Benchmark for CdSb6S8I4 (P-1)

Volume. Calculations give 28.75 Å³/atom with r2SCAN+rVV10. Experiment gives 28.40 Å³/atom (diffraction).